Task: estimate the PET-OMat-S (machine-learned potential) result for cesium cadmium bromide (P6₃/mmc).
Answer: E_form -1.41 eV atom⁻¹
In experiments on it, the formation enthalpy is -743 kJ/mol (powder, 298.1 K, solution calorimetry).